DFT results

Calculations on a (100) slab of La3AlO (No. 63) (film 3.8 angstroms in thickness) with PBEsol yield a density of electronic states g(E) within roughly 0.2 eV on either side of the Fermi level of 1.685 states/eV per atom.
Calculations on the (11-20) surface of CdHg3Se2Te2 (R3m) (11.2 Å film) with HSE06 yield a calculated energy band gap of 1.2 eV.
Calculations on a (100) slab of NaLiTe (No. 129) (film 6.7 angstroms in thickness) with HSE06 yield a specific surface energy of 0.4 J/m².
With PBEsol, we obtain for KReCl4F2 (No. 139) (remark: doubtful: the cell and its end members may not have kept one structure) a ΔH_mix relative to KReF6 (Fm-3m) and KReCl6 (Fm-3m) of -11.83 meV/atom.
Calculations on Ca2Rh2In7Sn (No. 1) (short dopant–dopant distance) with r2SCAN+rVV10 yield a density of electronic states g(E) within roughly 0.4 eV on either side of the Fermi level of 0.229 states/eV per atom.
Calculations on a (100) slab of SrAuCuGe2 (No. 119) (film 10.9 angstroms in thickness) with PBEsol yield an electron work function of 4.0 eV.
With r²SCAN, we obtain for a (010) slab of Pd13Ni2 (No. 2) (film 12.6 angstroms in thickness) an avg. NN distance rNN of 2.651 Å, an extent of the slab's atomic coordinates along the surface normal of 11.94 Å and a separation of the closest pair of atoms of 2.548 Å.
With HSE06, we obtain for a (100) slab of Fr5AuBr4 (No. 139) (film 5.2 angstroms in thickness) a calculated smallest valence-to-conduction band gap at the same k-point of 3.753 eV.
Calculations on a neutral O interstitial in Sc2S (P4/nmm) (24-atom cell) with HSE06 yield a density of electronic states g(E) within roughly 0.4 eV on either side of the Fermi level of 0.559 states/eV per atom.
With vdW-DF-cx, we obtain for Zr substituting for V in TiVCl6 (C2/m) (1 in 4) a calculated HOMO-LUMO gap of 0.000 eV.
With DD-r2SCANH, we obtain for Ge substituting for Al in Pb2AlTaO6 (R-3) (1 in 4) (remark: doubtful) a net μ_spin per cell of 0.250 μ_B and a highest spin moment of any atom of 0.022 μ_B.
Calculations on an As atom occupying a Te lattice site (site 2 of 3) in Cd4HgSe2Te3 (No. 8) (1-in-9 replacement) with r²SCAN yield a substitutional energy of 1.1 eV.
With PBEsol, we obtain for the (10-10) surface of TaRuCo (P63/mmc) (10.9 Å film) an electron work function of 4.1 eV.
Calculations on Ru3CoRh2Al6 (No. 65) with r²SCAN yield an a of 4.184 Å, a length of lattice vector b of 12.55 Å and a c lattice constant of 5.921 Å.
With HSE06, we obtain for Zr2Co3Si4 (No. 64) a density of electronic states g(E) within roughly 0.4 eV on either side of the Fermi level of 0.351 states/eV per atom.
With r²SCAN, we obtain for a neutral Sc-on-Mn antisite defect in ScMnFe2C (No. 123) (cell size N_atoms = 40) a density of electronic states g(E) within roughly 0.4 eV on either side of the Fermi level of 0.822 states/eV per atom, a spin polarisation near the Fermi level of -36.72 %, a net μ_spin per cell of 21.23 μ_B and a highest spin moment of any atom of 2.437 μ_B.
With SOGGA, we obtain for an In atom occupying a Tl lattice site in YPdTl (No. 157) (1-in-9 replacement) a density of electronic states g(E) within roughly 0.4 eV on either side of the Fermi level of 0.623 states/eV per atom.
Calculations on a Sn atom occupying a Se lattice site in 2Ha-TaSe2 (1-in-16 replacement) with LDA (remark: doubtful: the cells may differ in a second way, such as a distortion that only some of them made, so their differences needn't come from the stated change) yield a density of electronic states g(E) within roughly 0.4 eV on either side of the Fermi level of 0.606 states/eV per atom.
Calculations on KTcCl3 (No. 9) with r2SCAN+rVV10 yield a calculated largest eigenvalue gap in the neighborhood of the Fermi level of 2.140 eV and a calculated HOMO-LUMO gap of 2.140 eV.
With r2SCAN+D3(BJ), we obtain for Cl substituting for Se (site 3 of 3) in Ta2Se3Te (P-6m2) (1 in 18) a substitutional energy of -0.7 eV.
Calculations on WPd2Ag (No. 123) with PBEsol+DMFT yield a calculated energy band gap of 0.0 eV.
With HISS, we obtain for a (001) slab of TiMoSi (No. 62) (film 4.0 angstroms in thickness) a density of electronic states g(E) within roughly 0.2 eV on either side of the Fermi level of 0.667 states/eV per atom.
With rVV10, we obtain for a sheet of Ga6Se5S (Cm) (1 layer) a me* of 0.16 mₑ.
Calculations on V2WRh (P4/mmm) with SevenNet-0 (machine-learned potential) yield a softest optical mode frequency at q = 0 (negative if unstable) of 78.55 1/cm.
Calculations on NbAsSe (No. 71) with TM yield a density of electronic states g(E) within roughly 0.4 eV on either side of the Fermi level of 0.640 states/eV per atom.
Calculations on a neutral Co-site vacancy (next to 12 Co) in Co7Ga (No. 225) (cell size N_atoms = 32) with r²SCAN (remark: doubtful) yield a net μ_spin per cell of 46.28 μ_B.
Calculations on the (100) surface of MgHg2Se3 (Imm2) (6.5 Å film) with HSE06 yield an avg. NN distance rNN of 2.570 Å, an extent of the slab's atomic coordinates along the surface normal of 4.712 Å and a separation of the closest pair of atoms of 2.525 Å.
With optB86b-vdW, we obtain for a Lu atom occupying a Sn lattice site in scrutinyite-type SnO2 (25% Lu doping) a calculated largest eigenvalue gap in the neighborhood of the Fermi level of 2.046 eV and a calculated HOMO-LUMO gap of 0.000 eV. When SnO2 (Pbcn) is measured, the band gap is 3.74 eV (film, optical transmission).
With r²SCAN, we obtain for a Ge atom occupying an As lattice site (site 4 of 6) in In3Ga2AlAs6 (No. 6) (1-in-24 replacement) an a of 7.195 Å, a length of lattice vector b of 4.154 Å, a c lattice constant of 10.26 Å, an average distance from the dopant site to its 4 nearest neighbors of 2.525 Å and a change in average atomic volume of 0.002 %.
Calculations on Mg3Zn3Se4O2 (No. 155) with PBEsol yield a largest normal-mode wavenumber at the simulation cell's Brillouin-zone center of 466.7 1/cm.
With OFR2, we obtain for a neutral Mo vacancy in W3MoGe4Si4 (P4mm) (48-atom cell) a density of electronic states g(E) within roughly 0.4 eV on either side of the Fermi level of 0.209 states/eV per atom.
With r²SCAN, we obtain for a Cd atom occupying an In lattice site in MgInVO4 (No. 74) (1-in-4 replacement) (remark: doubtful: the cell's symmetry or starting geometry may have kept it from a lower structure) a substitutional energy of 1.1 eV.